Simulation summary

When B27 FeB (ε_[010] = +0.75%, uniaxial) is calculated with GGA-PBE, the density of states within about 0.2 eV of the Fermi energy is 0.804 states/eV per atom, the spin polarization near the Fermi level is -71.99 %, the maximum site-projected spin moment is 1.228 μ_B, the strain energy Es is 0.373 meV per atom and the uniaxial tensile stress (negative in compression) is 1.981 GPa. Experiment gives unstrained FeB (Pnma) an ordered moment of 1.1 μB (for Fe, 4 K, magnetisation).